With PBE0, we obtain for a neutral Si-on-C antisite defect (Si_C) (site 1 of 3) in 6H-SiC [P63mc] (48-atom supercell) a calculated largest gap near E_F of 1.962 eV and a calculated gap between the highest occupied and lowest unoccupied levels of 1.962 eV. As measured, undoped SiC (6H, P63mc) has a band gap of 3.05 eV (approximate).
Calculations on cubic perovskite SrSnO3 with rigid-ion Morse (force field) yield a mean atomic volume of 13.5 Å³/atom. In the lab, SrSnO3 (Pnma) shows a volume of 13.13 Å³/atom (diffraction).
With optB86b-vdW, we obtain for a neutral Sn-on-Si antisite defect (Sn_Si) (site 2 of 4) in SnSi7 [P-4m2] (supercell of 32 atoms, under silicon-rich conditions) (remark: doubtful: it includes the strain energy of another functional's geometry) a formation energy of -0.23 eV.
With DFT-PBE, we obtain for the (110) surface of NbMo [Pm-3m] (13.7 Å film) a surface energy γ of 2.59 J/m2.
With PET-MAD-S 1.6 (machine-learned potential), we obtain for a free-standing 2D crystal of Sn2SSe2Te [Pm] (thickness 1 layer) (remark: doubtful: it includes the strain energy of another functional's geometry) a formation energy per atom of -0.33 eV atom⁻¹.
With CHGNet 0.3.0 (machine-learned potential), we obtain for chalcopyrite CuTlSe2 (110) (6.2 Å slab) a surface energy γ of 0.15 J/m2.
With rev-vdW-DF2, we obtain for a neutral Se vacancy defect (Vac_Se) (next to 3 Mo) in WMoSe2Te2 [P3m1] (vs. pure elements, 24 atoms/cell) a formation energy of 3.29 eV.
Calculations on Ti3Se4Te2 [P-3m1] with r2SCAN+D3(BJ)-ATM yield a N(E) within ~0.4 eV of E_F of 0.355 states/eV per atom.
With DFT (r2SCAN), we obtain for O at the C position (O_C) in Ti3C2Si [P63/mmc] (site fraction 1/16) a ΔE_sub of -3.47 eV.
Calculations on CdTeMoO6 [P-421m] with PBE+D3(BJ) yield a mean atomic volume of 14.2 Å³/atom. In experiments on CdTeMoO6 (P-421m), the volume is 14.05 Å³/atom (diffraction).
With DFT-PBEsol, we obtain for HfMoN2 [P-6m2] (remark: without LO-TO splitting) a highest phonon wavenumber at q = 0 (without LO–TO splitting) of 611 1/cm.
With DFT-PBE, we obtain for the (110) surface of Ru2FeSn [Fm-3m] (6.5 Å film) a N(E) within ~0.2 eV of E_F of 1.025 states/eV per atom, a spin polarization near E_F of 10.85 % and a highest spin magnetic moment among all atomic sites of 3.140 μ_B.
With DFT-PBEsol, we obtain for Ga substituting for C in MnFeC2O6 [R-3] (1 in 8) (remark: not the ground state; doubtful: differences from other cells or methods may come from unequal k-meshes, smearings or other settings) a highest spin magnetic moment among all atomic sites of 4.035 μ_B.
Calculations on Ga3AlSb4 [Cm] with DFT-PBEsol yield a mean atomic volume of 28.7 Å³/atom.
With MACE-MPA-0 (machine-learned potential), we obtain for LiAg3O2 [R-3m] a shear modulus (VRH average) of 6.93 GPa, a polycrystalline Young's modulus (Hill) of 20.03 GPa, an elastic stiffness c11 of 70.53 GPa, an elastic stiffness c12 of 60.32 GPa, an elastic stiffness c13 of 52.55 GPa and an elastic stiffness c33 of 72.15 GPa.
Calculations on the (001) surface of bcc Fe [Im-3m] (12.9 Å film) with DFT-PBEsol yield a WF of 4.05 eV. As measured, it has a work function of 4.67 eV ((001) face).
Calculations on CaBi2 (001) [Cmcm] (11.3 Å slab) with DFT-PBEsol yield a N(E) within ~0.2 eV of E_F of 0.612 states/eV per atom.
With DFT-PBE, we obtain for CoCuAl2 [Cmmm] (remark: doubtful: it includes the strain energy of another functional's geometry) a formation energy per atom of -0.20 eV atom⁻¹.
With DFT-PBE, we obtain for CsCl-type NiAl a N(E) within ~0.2 eV of E_F of 0.420 states/eV per atom and a mean Fermi velocity ⟨v_F⟩ of 6.998 10⁵ m/s.
Calculations on NiS (101) [P42/mmc] (8.5 Å slab) with DFT (LDA) (remark: doubtful: it includes the strain energy of another functional's geometry) yield a surface energy γ of 0.88 J/m2.
With DFT (LDA), we obtain for a (001) thin film of TiSi2 (film thickness ~8 Å) a WF of 3.98 eV.
With SevenNet-0 (machine-learned potential), we obtain for a neutral B interstitial (B_i) in rock-salt InN [Fm-3m] (supercell of 32 atoms, under indium-rich conditions) a formation energy of 1.91 eV.
With HSE06@PBE, we obtain for SiO2 (110) [I-4] (6.3 Å slab) a calculated VBM–CBM gap of 5.26 eV. In the lab, bulk SiO2 (phase not stated) shows a band gap of 9.0 eV (indirect).
Calculations on the (11-20) surface of Pb5S4Te [R-3m] (8.6 Å film) with HSE03 yield a CBM depth below vacuum of 3.27 eV.